1. Li₄PbO₄ (space group Cmcm): r2SCAN volume 10.9 Å³/atom; vs experiment: volume = 10.99 Å³/atom (diffraction)
2. NaTlO₂ (space group R3̄m): the RPA on formation and cohesion (on PBE's orbitals) formation energy by the RPA -1.23 eV per atom, cohesive energy by the RPA 3.22 eV per atom
3. PaIr₂Ga (space group P6₃/mmc): r2SCAN volume 18.1 Å³/atom
4. CaPd₂Si₂ (space group I4/mmm): r2SCAN bulk modulus 114 GPa
5. Cu₃Hg(OH)₆Cl₂ (space group R3̄m): r²SCAN+rVV10 formation energy -0.91 eV/atom
6. Bi₂Ge₃Te₆ (space group R3̄m), compare: mixture: PBEsol against the same mixture energy in PBEsol above the mixture of its competing phases -24 meV per atom
7. Sr₂PtGeO₆ (space group Fm3̄m): r2SCAN volume 11.8 Å³/atom
8. LiYZrO₄ (space group Pmc2₁): r2SCAN density 4.56 g/cm³, energy above competing phases 73 meV/atom, cohesive energy 6.64 eV/atom